{"compound": "rhombohedral SnZn₃CdO₆", "space_group": "No. 160", "method": "HSE06", "theoretical smallest direct gap [eV]": 1.309}
{"compound": "Ba4Hf3O10", "space_group": "I4/mmm", "method": "HSE06", "theoretical smallest direct gap [eV]": 5.320}
{"compound": "Sn4CdS4Te", "space_group": "I4/m", "system": "on the lattice of Pb4CdS4Te", "method": "HSE06", "theoretical smallest direct gap [eV]": 1.324}
{"compound": "monoclinic ordered Mg₀.₅Zn₀.₅WO₄", "space_group": "No. 3", "method": "GW (G0W0@PBE)", "theoretical smallest direct gap [eV]": 4.748}
{"compound": "monoclinic ordered GeSe₀.₇₅Te₀.₂₅", "space_group": "No. 6", "system": "-1.6% uniaxial strain along [010]", "method": "optPBE-vdW", "theoretical smallest direct gap [eV]": 0.917}
{"compound": "AlB5N4P2", "space_group": "P-6m2", "method": "GW (G0W0@HSE06)", "theoretical smallest direct gap [eV]": 1.966}
{"compound": "cubic perovskite ZrCaO₃", "method": "PBEsol", "theoretical smallest direct gap [eV]": 3.575}
{"compound": "orthorhombic Al₂NAs", "space_group": "No. 51", "system": "on the lattice of Al2NP", "method": "BEEF-vdW", "remark": "doubtful: the gap is so narrow that the bands may be crossed or inverted", "theoretical smallest direct gap [eV]": 0.064}
{"compound": "monoclinic Nb₁₃LiO₃₃", "space_group": "No. 12", "system": "+2.25% shear strain between [100] and [010]", "method": "r²SCAN", "remark": "doubtful: the cells may differ in a second way, such as a distortion that only some of them made, so their differences needn't come from the stated change", "theoretical smallest direct gap [eV]": 2.680}
{"compound": "Cd3GeS3Te", "space_group": "Amm2", "system": "-3% biaxial strain in the (001) plane", "method": "PBEsol", "theoretical smallest direct gap [eV]": 1.383}
{"compound": "rhombohedral ordered Ba₀.₅Sr₀.₅SnCl₆", "space_group": "No. 166", "method": "PBEsol", "theoretical smallest direct gap [eV]": 2.292}
{"compound": "trigonal HgCd₅S₄Se₂", "space_group": "No. 156", "method": "HSE06", "theoretical smallest direct gap [eV]": 1.303}
{"compound": "MgPb3Se4", "space_group": "P-43m", "method": "HSE06", "theoretical smallest direct gap [eV]": 1.559, "hole mass (harmonic mean over directions) [m_e]": 0.507}
{"compound": "orthorhombic CAuClSe", "space_group": "No. 63", "method": "HSE06+D3", "theoretical smallest direct gap [eV]": 3.075, "hole mass (harmonic mean over directions) [m_e]": 1.151}
{"compound": "CsRbHg4As2", "space_group": "Pmm2", "method": "PBEsol0", "remark": "doubtful", "theoretical smallest direct gap [eV]": 0.419}
{"compound": "urea (CH₄N₂O)", "space_group": "No. 113", "system": "at 2 GPa", "method": "HISS", "theoretical smallest direct gap [eV]": 7.631, "hole mass (harmonic mean over directions) [m_e]": 4.289, "experimental value": "CH4N2O (P-421m) at ambient pressure: optical gap = 6.18 eV (optical data)"}
{"compound": "inverse perovskite Sr₃GeO", "space_group": "No. 62", "system": "+2.4% uniaxial strain along [010]", "method": "evGW0@r2SCAN", "remark": "doubtful: the k-mesh, or the interpolation on it, may be too coarse", "theoretical smallest direct gap [eV]": 0.727}
{"compound": "p-chloranil (C₆Cl₄O₂)", "system": "at 3 GPa", "method": "DD-PBE0", "theoretical smallest direct gap [eV]": 3.140}
{"compound": "triclinic C₂₂H₁₂S₄", "space_group": "No. 2", "system": "at 3 GPa", "method": "MS0", "theoretical smallest direct gap [eV]": 1.807}
{"compound": "orthorhombic TaLaO₄", "system": "+3% uniaxial strain along [100]", "method": "HSE06", "theoretical smallest direct gap [eV]": 4.740}
{"compound": "rhombohedral Ga₂In₂BN₅", "space_group": "No. 160", "method": "LDA", "theoretical smallest direct gap [eV]": 0.313}
{"compound": "rhombohedral Zn₆MgS₆Se", "space_group": "No. 160", "system": "+2% biaxial strain in the (0001) plane, other dimensions held", "method": "HSE06", "theoretical smallest direct gap [eV]": 2.691}
{"compound": "R-Nb₂O₅", "system": "+1% biaxial strain in the (010) plane", "method": "HSE06", "theoretical smallest direct gap [eV]": 4.474, "hole mass (harmonic mean over directions) [m_e]": 1.916, "energy relative to the unstrained cell [meV/atom]": 1.987, "mean in-plane stress, positive in tension [GPa]": 2.577, "experimental value": "unstrained Nb2O5 (orthorhombic T-phase, Pbam): band gap = 3.42 eV (powder, UV-vis spectroscopy)"}
{"compound": "C2N4O4S3", "space_group": "C2/c", "method": "HSE06+D3", "theoretical smallest direct gap [eV]": 2.801}
{"compound": "Mg2SiGeO6", "space_group": "P1", "system": "+1.5% uniaxial strain along [001], other dimensions held", "method": "HSE06@PBE", "theoretical smallest direct gap [eV]": 2.501}
{"compound": "monoclinic AlH₂Br", "space_group": "No. 12", "method": "HSE06+D3", "theoretical smallest direct gap [eV]": 5.652}
{"compound": "tetragonal CaC₂", "space_group": "No. 136", "method": "HSE06", "theoretical smallest direct gap [eV]": 3.603}
{"compound": "orthorhombic TiCu₂Se₂Te", "space_group": "No. 44", "system": "+3% biaxial strain in the (001) plane", "method": "r2SCANh", "theoretical smallest direct gap [eV]": 1.315}
{"compound": "TiZrO4", "space_group": "C2/m", "system": "+1.5% uniaxial strain along [001]", "method": "v2-sregTM", "theoretical smallest direct gap [eV]": 3.570, "experimental value": "unstrained TiZrO4 (alloy, Pbcn): band gap = 3.65 eV (diffuse reflectance at room temperature)"}
{"compound": "triclinic C₂₀H₁₄N₂", "space_group": "No. 2", "system": "at 3 GPa", "method": "rVV10", "theoretical smallest direct gap [eV]": 1.929}
{"compound": "rhombohedral ordered AlAs₀.₇₅Sb₀.₂₅", "space_group": "No. 160", "method": "HSE06", "theoretical smallest direct gap [eV]": 1.496, "hole mass (harmonic mean over directions) [m_e]": 0.271}
{"compound": "NaNbO3", "space_group": "Pm-3m", "method": "HSE06", "theoretical smallest direct gap [eV]": 3.817, "experimental value": "NaNbO3 (Pbcm): smallest direct gap = 4.45 eV (295 K, spectroscopic ellipsometry)"}